Fe3Pt4Ni2 (space group C2/m), (100) surface, 15.7 Å film by r2SCAN -> mean nearest-neighbour (NN) spacing 2.553 Å, z_max − z_min of the slab's atomic positions 14.36 Å, minimum interatomic distance 2.429 Å
Pt4Rh, film with its surfaces parallel to the (110) planes, about 9 Å thick ({210} on the underlying cubic axes), with Pd for the outermost Pt by PBEsol+DMFT -> largest persistent d-electron local moment in the paramagnet 0.254 μB, maximum equal-time d-shell moment 1.300 μB, quasiparticle mass renormalisation 1.117
Au4ZrSc5 (space group P4/mmm, no. 123), (101) facet, 9.8 Å film by PBEsol -> electron work function 3.80 eV
rutile germanium oxide (space group P42/mnm, no. 136), boron substituting for germanium, 12.5% B by r2SCAN -> total magnetization of the cell 0.969 μB, largest atomic spin magnetic moment 0.239 μB
AlIn2As3 (space group P63mc, no. 186), (10-10) facet, 7.3 Å film by HISS -> calculated E_gap 1.91 eV
TiZr2HfN4 (space group P3m1, no. 156), neutral hafnium antisite on the titanium site, 32-atom cell, from the pure elements by r2SCAN-L (remark: doubtful: it includes the strain energy of another functional's geometry) -> defect formation enthalpy ΔHf -0.44 eV
SnPb2STe2 (space group P3m1, no. 156) by PBEsol -> elastic constant C33 69.53 GPa, elastic constant C44 46.35 GPa, Poisson's ratio νH in the Hill approximation 0.261, longitudinal wave velocity of the polycrystalline aggregate 3.372 km/s, polycrystalline shear wave velocity 1.917 km/s, Debye temperature from elastic constants 204.6 K
L12 Rh3Nb by HSE06 -> average DOS within approximately ±0.2 eV of the Fermi level 0.369 states/eV per atom, mean Fermi speed 6.870 10⁵ m/s
AlB2-type zirconium diboride by WC (remark: doubtful: it includes the strain energy of another functional's geometry) -> formation energy from the elements -1.06 eV atom⁻¹; vs experiment: formation enthalpy = -323 kJ/mol (298 K, oxygen bomb calorimetry)
cadmium chromium sulfide (space group I41/amd, no. 141), antimony substituting for cadmium, 1 in 4 by PBEsol -> substitution energy E_sub 2.08 eV
Bi2InTe4 (space group R-3m, no. 166), neutral bismuth self-interstitial, 28-atom cell by r2SCAN+D3(BJ) -> average DOS within approximately ±0.4 eV of the Fermi level 0.240 states/eV per atom
GaRuMg, film with its surfaces parallel to the (100) planes, about 10 Å thick (on the ordered crystal's own axes), with Zn for the outermost Ga by PBEsol -> electron work function 4.27 eV
Ge7S2Te5 (space group Cm, no. 8) by PBEsol -> calculated largest energy gap near the Fermi level 0.476 eV, calculated energy gap between occupied and unoccupied states 0.476 eV
Co6V7, film with its surfaces parallel to the (10-11) planes, about 8 Å thick, with Rh for the outermost Co by BEEF-vdW (remark: doubtful: the cells may differ in a second way, such as a distortion that only some of them made, so their differences needn't come from the stated change) -> electron work function 4.39 eV
SrAgCuGe2 (space group I-4m2), Al substituting for Ge, 25% Al by r2SCAN -> average DOS within approximately ±0.4 eV of the Fermi level 0.326 states/eV per atom
Al (space group Fm-3m) by r2SCAN -> average DOS within approximately ±0.4 eV of the Fermi level 0.356 states/eV per atom
Y4AsPSe2 (space group P2/m, no. 10), neutral selenium antisite on the arsenic site, 32-atom cell by PBEsol -> average DOS within approximately ±0.4 eV of the Fermi level 0.328 states/eV per atom
Mo3TiS6Se2 (space group Pmm2, no. 25), neutral molybdenum antisite on the titanium site, 48-atom cell, from the pure elements by r2SCAN+D3(BJ) -> defect formation enthalpy ΔHf 0.70 eV
ZrHf3Se5Te3 (space group P1, no. 1) by HSE06+D3(BJ) -> calculated energy gap between occupied and unoccupied states 0.000 eV
GaInS2 (space group C2/c, no. 15), (010) facet, 11.9 Å film by MGGAC -> electron affinity 5.34 eV
Ca2MnBr6 (space group P-31m) by LDA -> largest atomic spin magnetic moment 4.272 μB
GaInPSb (space group Pmm2, no. 25), (100) facet, 6.3 Å film by SOGGA (remark: doubtful) -> electron work function 4.49 eV
InAg5Au6 (space group Immm, no. 71), (001) facet, 18.2 Å film by AM05 -> electron work function 4.32 eV
HfGe2SiO8 (space group Pm, no. 6) by r2SCAN -> lattice constant a 4.453 Å, lattice constant b 2.913 Å, length of lattice vector c 8.977 Å